Computed values

| Crystal | Symmetry | Functional | Remark | Formation energy [eV/atom] | experiment |
|---|---|---|---|---|---|
| Ca3Hf2Se7 | I4/mmm, tetragonal | DFT (PBEsol) | - | -1.4 | - |
| CaAc2O4 | I4/mmm | DFT (PBEsol) | - | -3.1 | - |
| BaPtO3 | P63/mmc, hexagonal | DFT (r2SCAN) | - | -1.7 | - |
| CsNaInBi | R3m, rhombohedral | DFT (r2SCAN) | - | -0.4 | - |
| Pb4CaO5 | I4/m | LAK | doubtful: it includes the strain energy of another functional's geometry | -1.7 | - |
| ordered Mg0.25Cd0.75Se0.25Te0.75 | Amm2, orthorhombic | DFT (r2SCAN) | - | -0.7 | - |
| NaTlAu2I4 | I222, orthorhombic | hybrid DFT (HSE06) | - | -0.7 | - |
| V7Ir | Im-3m, cubic | hybrid DFT (HSE06) | - | -0.3 | - |
| HfRh6Ga | P4/mmm, tetragonal | DFT (r2SCAN) | - | -0.6 | - |
| BeSiAs2 | Amm2, orthorhombic | DFT (PBEsol) | - | -0.1 | - |
| Zr5CrN6 | C2/m, monoclinic | vdW-DF2 | not the ground state; doubtful: it includes the strain energy of another functional's geometry | -1.4 | - |
| Cu2HPSe4 | P1, triclinic | hybrid DFT (HSE06) | doubtful: it includes the strain energy of another functional's geometry | -0.2 | - |
| InAl2Ga2N3As2 | Cm, monoclinic | OFR2 | doubtful: it includes the strain energy of another functional's geometry | -0.5 | - |
| In4GaP4Bi | R3m | DFT (r2SCAN) | - | -0.3 | - |
| MgCd6S7 | R3m, rhombohedral | optB88-vdW | doubtful: it includes the strain energy of another functional's geometry | -0.9 | - |
| CrPt2Cu | P4/mmm, tetragonal | DFT (PBEsol) | - | -0.3 | - |
| PbSb3 | R-3m, rhombohedral | hybrid DFT (HSE06) | doubtful: it includes the strain energy of another functional's geometry | 0.0 | - |
| ordered In0.125Ga0.875Se0.875S0.125 | P3m1, trigonal | PET-OMAD-S+D3(BJ) (machine-learned potential) | - | -0.5 | - |
| SbSeI | P63mc | r²SCAN+D3(BJ) | - | -0.4 | SbSeI (Pnma): formation enthalpy = -77.31 kJ/mol (powder, 298 K, electromotive force) |
| Ta2Re | I4/mmm, tetragonal | hybrid DFT (HSE06) | - | -0.5 | - |
| FeNiAu2 | P4mm, tetragonal | optPBE-vdW | - | 0.1 | - |
| Cs2CaCu2S4 | C2/m, monoclinic | DFT-LDA | - | -1.2 | - |
| Ba2IrRhBi2F2 | P-4m2, tetragonal | DFT (PBEsol) | - | -1.6 | - |
| Ba2HfBiO6 | P-1, triclinic | optPBE-vdW | doubtful: it includes the strain energy of another functional's geometry | -2.8 | - |
| LaCuCdAs2 | P3m1, trigonal | rSCAN | doubtful: it includes the strain energy of another functional's geometry | -0.8 | - |
| PbReF6 | R-3, rhombohedral | vdW-DF | doubtful: it includes the strain energy of another functional's geometry | -2.5 | - |
| Pt2ZnSi | P21/m, monoclinic | r²SCAN-L | doubtful: it includes the strain energy of another functional's geometry | -0.5 | - |
| Mg2SbN3 | C2/c, monoclinic | hybrid DFT (HSE06) | - | -0.4 | - |
| Sr2BiSbO6 | C2/m | DFT (PBEsol) | - | -2.2 | - |
| Sn4GeSi7 | P3m1 | PET-OMat-S (machine-learned potential) | - | 0.2 | - |
| CBr2O4 | Pna21, orthorhombic | rVV10 | - | -0.5 | - |
| Cd2Ru3O8 | C2/m, monoclinic | DFT (r2SCAN) | doubtful | -1.1 | - |